| Crystal | Symmetry | System | Theory | Remark | Result | experiment |
|---|---|---|---|---|---|---|
| Ti3VC2Sn2 | P3m1 | - | LDA | doubtful: it includes the strain energy of another functional's geometry | formation energy from the elements -0.72 eV per atom | - |
| Nb3Ni2 | I4/mmm | - | MACE-MPA-0 (machine-learned potential) | - | modulus of rigidity (Hill average) 65.87 GPa; isotropic Young's modulus in the Voigt–Reuss–Hill (VRH) scheme 175.4 GPa; c$_{11}$ 235.7 GPa; c$_{12}$ 160.6 GPa; c$_{13}$ 119.0 GPa; c$_{33}$ 289.2 GPa | - |
| BiAg$_{3}$Se$_{4}$ | C2/m | - | r²SCAN | - | formation energy from the elements -0.19 eV per atom | - |
| GaCsAsH | P3m1 | - | M06 | - | calculated band gap E$_{g}$ 2.17 eV | - |
| bismuth tungstate | Aea2 | -2.25% [010] uniaxial strain, lateral dimensions fixed | HSE06 | - | calculated band gap E$_{g}$ 3.21 eV | - |
| AlPd$_{6}$Mo | P4/mmm | - | HSE06 | - | magnetic moment per atom 0.21 Bohr magnetons per atom | - |
| ordered CsCl$_{0.5}$Br$_{0.5}$ | P4/mmm | - | PBEsol+D3(BJ) | - | calculated band gap E$_{g}$ 4.74 eV | - |
| L21 AlCo$_{2}$Nb | - | biaxially strained by +1.6% in the (001) plane, cell otherwise fixed | r²SCAN | without LO-TO splitting | highest phonon wavenumber at q = 0 (without LO–TO splitting) 314 cm^-1 | - |
| CdCa$_{4}$Ba | P4/mmm | biaxial ε$_{∥}$ = -1.5%, (001) plane | AM05 | - | lowest zone-center optical phonon frequency (negative if imaginary) 40.56 cm^-1 | - |
| RbKS | P4/nmm | - | PBEsol | - | cell volume per atom 32.4 A^3/atom | - |
| Sc$_{2}$N | P6$_{3}$mc | biaxial ε$_{∥}$ = +3.6%, (11$\bar{2}$0) plane | OFR2 | - | cell volume per atom 16.8 A^3/atom | - |
| ordered Sc$_{0.5}$In$_{0.25}$Al$_{0.25}$N | P3m1 | - | HSE06 | - | formation energy from the elements -1.20 eV per atom | - |
| Zn$_{2}$Ni$_{3}$Y | P6/mmm | - | SevenNet-l3i5 (machine-learned potential) | without LO-TO splitting | highest phonon wavenumber at q = 0 (without LO–TO splitting) 294 cm^-1 | - |
| CdAl4As4S | R3m | +0.5% biaxial strain in the (10-10) plane | r²SCAN | without LO-TO splitting | highest phonon wavenumber at q = 0 (without LO–TO splitting) 452 cm^-1 | - |
| Gd2Si2O7 | C2/m | at 5 GPa | DD-r2SCANH | - | magnetic moment per atom 1.27 Bohr magnetons per atom | - |
| CV$_{2}$ | P$\bar{3}$m1 | +1.2% [11$\bar{2}$0] uniaxial strain | HISS | - | cell volume per atom 10.3 A^3/atom | unstrained CV2 (Pbcn): volume = 10.99 Å³/atom (diffraction) |